DFT results

HfNb2Sb [Cmcm, No. 63], point defect Sn_Sb, 25% Sn
functional: MS0
DOS within ~0.4 eV of E_F: 0.703 states/eV per atom

Hf3VC2As2 [P3m1, No. 156], neutral point defect H_i, 32-atom cell
functional: DFT-PBEsol
DOS within ~0.4 eV of E_F: 0.384 states/eV per atom

cesium metavanadate [Pbcm, No. 57]
functional: DFT (LDA)
computed VBM–CBM gap: 3.03 eV
expt.: band gap 3.1 eV (powder, 295 K, diffuse reflectance)

Hf3Ru2Pd [P4/mmm, No. 123], (110) facet, 9.0 Å film
functional: DFT-HSE06
remark: doubtful: it includes the strain energy of another functional's geometry
surface energy per unit area: 2.02 J m⁻²

FeCoPt4Ni2 [I4/mmm, No. 139]
functional: MACE-MPA-0 (machine-learned potential)
lowest Γ-point phonon frequency excluding acoustic modes (imaginary reported as negative): 77.61 1/cm

TaWS3Se [Cm, No. 8]
functional: rMS-RPBEl
DOS within ~0.2 eV of E_F: 0.460 states/eV per atom

scandium monosulfide [P63/mmc, No. 194], (10-10) facet, 12.3 Å film
functional: rev-vdW-DF2
electron work function: 3.86 eV

YMn2Al2C [P4/mmm, No. 123], neutral point defect Vac_Mn, 24-atom cell, from the pure elements
functional: PET-OMat-S (machine-learned potential)
defect formation energy: 1.88 eV

B4P3As [P3m1, No. 156], neutral point defect Vac_B (site 3 of 4), 32-atom cell, from the pure elements
functional: vdW-DF-cx
remark: doubtful: it includes the strain energy of another functional's geometry
defect formation energy: 2.01 eV

Na2LiCoH6 [Fm-3m, No. 225], (110) facet, 7.4 Å film
functional: SOGGA
remark: doubtful: it includes the strain energy of another functional's geometry
surface energy per unit area: 0.66 J m⁻²

A15 Cr3Rh [Pm-3n]
functional: DFT-r2SCAN
unit-cell parameter a: 4.586 Å
volumetric mass density: 8.914 g/cc
average nearest-neighbour interatomic distance: 2.361 Å
average distance from Rh to its 12 nearest neighbors: 2.564 Å
expt.: a = 4.656 Å (A15, annealed at 1200 C)

MoFeRhNi [I-4m2], (100) surface, 3.6 Å film
functional: PBEsol+DMFT
maximum PM-phase persistent d-shell moment: 1.898 μB
largest unscreened (instantaneous) d-shell local moment: 2.442 μB